First-principles data

| formula | space group | system | observed | theory | remark | volume per atom [Å3/atom] |
|---|---|---|---|---|---|---|
| SrMg2CO | P3m1 | - | - | PBE+D3 | - | 15.7 |
| Li2FeAlO4 | Pc | - | - | PBE+U | - | 10.9 |
| Sn2SSe | Amm2 | - | - | rev-vdW-DF2 | - | 25.5 |
| Sr2TiRuO6 | P4/mmm | (001) plane strained biaxially by -3% | - | PET-OMat-S (machine-learned potential) | - | 11.9 |
| V2O5 | Pbam | - | V2O5 (Pmmn): volume = 12.80 Å³/atom (292 K, diffraction) | PET-OMAD-S (machine-learned potential) | - | 14.0 |
| LaYSc2O6 | P-3m1 | (0001) plane strained biaxially by -0.5% | - | DFT-PBE | - | 14.4 |
| WMoN2 | C2/m | +2.4% uniaxial strain along [010] | - | PET-MAD-S 1.6 (machine-learned potential) | - | 10.1 |
| CuTaO3 | R-3c | at 4 GPa | - | DFT-PBE | - | 11.1 |
| ordered ScGe0.5Si0.5 | Amm2 | - | - | MACE-MPA-0 (machine-learned potential) | - | 18.6 |
| paraelectric LiNbO3 | R-3c | (0001) plane strained biaxially by +1.5% | unstrained LiNbO3 (R-3c): volume = 10.29 Å³/atom (diffraction) | rev-vdW-DF2 | - | 11.1 |
| ZrSi2O6 | C222 | pressure: 8 GPa | - | DFT-PBEsol | - | 15.8 |
| Mo3VS8 | Pmm2 | +1% biaxial strain in the (010) plane | - | GFN1-xTB (tight binding) | doubtful: it relaxed to a cell whose proportions differ from the given one's by over 8% | 17.5 |
| B2 CoFe | Pm-3m | - | volume = 11.66 Å³/atom (diffraction) | r2SCAN+rVV10 | - | 11.3 |
| cubic perovskite CsSnF3 | - | - | CsSnF3 (P21/c): volume = 22.72 Å³/atom (296 K, diffraction) | PET-MAD-S 1.6+D3(BJ) (machine-learned potential) | - | 20.9 |
| HfWO5 | Pm | - | - | PET-OMAD-S (machine-learned potential) | - | 13.6 |
| In5Bi3 | I4/mcm | uniaxial [110] strain of +0.75% | - | DFT-PBE | - | 29.6 |
| Co | Fm-3m | - | volume = 11.17 Å³/atom (diffraction) | DFT-r2SCAN | - | 10.9 |
| W3MoS8 | P-6m2 | +4.5% biaxial strain in the (0001) plane | - | PBE+D3(BJ) | - | 18.7 |
| B2NAs | P-6m2 | - | - | LDA+SOC | - | 12.8 |
| VFe4ZnO8 | Imm2 | - | - | PBE+U | - | 11.2 |
| NbMoS2Se2 | R3m | - | - | GFN1-xTB (tight binding) | - | 17.7 |
| ordered Hf0.5Ti0.5O2 | P6_3 | - | - | PET-OMat-S (machine-learned potential) | - | 27.5 |
| vacancy-ordered double perovskite Cs2SnCl6 | Fm-3m | - | volume = 30.78 Å³/atom (diffraction) | DFT-r2SCAN | - | 31.8 |
| MnS | R-3m | - | MnS (F-43m): volume = 21.95 Å³/atom (diffraction) | SevenNet-0 (machine-learned potential) | - | 16.8 |